How well do first-principles methods describe C6H10N6O4 (P-1)?

Volume: calculated: r²SCAN+rVV10 8.47 Å³/atom | expt.: 9.12 Å³/atom (298 K, diffraction)